Simulation summary

HSE gives Au3NbTe4 (space group Imm2, no. 44) a computed energy band gap of 0.00 eV.
MN15 predicts that KrF3 (space group P21/c, no. 14) (at 1.5 GPa) has a computed energy band gap of 6.61 eV.
TPSS predicts that O3-NaScO2 has a computed energy band gap of 4.17 eV.
DD-r²SCANH gives ScTaO4 (space group P21212) a computed energy band gap of 5.35 eV.
vdW-DF-C09 predicts that LaAsS (space group Pnma, no. 62) has a computed energy band gap of 0.00 eV.
r²SCAN predicts that BaCaRuInO6 (space group F-43m) (on the lattice of BaCaRuAlO6) has a computed energy band gap of 0.94 eV.
In the lab, HgI (I4/mmm) shows a band gap of 2.37 eV (at 300 K, by optical absorption, on a single crystal). evGW@r²SCAN gives mercurous iodide (space group I4/mmm, no. 139) (at 0.5 GPa) a computed energy band gap of 3.00 eV.
DD-PBE0 gives LiYO2 (space group P4/nmm, no. 129) a computed energy band gap of 3.68 eV.
HSE predicts that NbAl6 (space group C2/m, no. 12) (+0.8% uniaxial strain along [001]) has a computed energy band gap of 0.00 eV.
evGW0@r²SCAN gives Sc2Si4O11 (space group P-1, no. 2) (at 3 GPa) a computed energy band gap of 7.60 eV.
r²SCAN gives LiLa2O3H (space group Immm) (+3% shear strain between [100] and [010]) a computed energy band gap of 2.38 eV.
GGA-PBEsol predicts that Sc6Ru4FeCo (space group P4/mmm, no. 123) (+3% uniaxial strain along [100], other dimensions held) has a computed energy band gap of 0.00 eV.
HSE gives ZrNb2N (space group P4/nmm, no. 129) a computed energy band gap of 0.00 eV.
DFT-LDA predicts that LiAgC2 (space group P-6m2, no. 187) (+3% biaxial strain in the (0001) plane, other dimensions held) has a computed energy band gap of 1.58 eV.
rev-vdW-DF2 gives vanadium disulfide (space group Pa-3, no. 205) a computed energy band gap of 0.16 eV.
r²SCAN+rVV10 predicts that PtNb2Te6 (space group C2/m) (at 2 GPa) has a computed energy band gap of 0.00 eV.
GGA-PBEsol predicts that Pb2Sn2S3Te (space group Cm, no. 8) (remark: doubtful: the gap is so narrow that the bands may be crossed or inverted) has a computed energy band gap of 0.02 eV.
HSE gives ZnHfO3 (space group R-3) a computed energy band gap of 5.82 eV.
r²SCAN-L gives Ta2Au3 (space group I4/mmm) a computed energy band gap of 0.00 eV.
rev-vdW-DF2 predicts that copper(I) hexafluoroantimonate (space group P-31c, no. 163) has a computed energy band gap of 0.00 eV.
Measurements on unstrained VC0.5 (alloy, orthorhombic, Pbcn) find a band gap of 0 eV (a metal, no gap). WC predicts that V2C (space group I4/mcm) (on the lattice of V2B) has a computed energy band gap of 0.00 eV.
GGA-PBEsol gives BaNiO2 (space group P3121) a computed energy band gap of 0.00 eV.
HSE gives Nb6FeBi2 (space group P-62m, no. 189) (-3% biaxial strain in the (11-20) plane) a computed energy band gap of 0.00 eV.
HSE06+D3 predicts that C6H16CoN10O8 (space group P-1, no. 2) (+3.6% biaxial strain in the (001) plane, other dimensions held) has a computed energy band gap of 5.05 eV.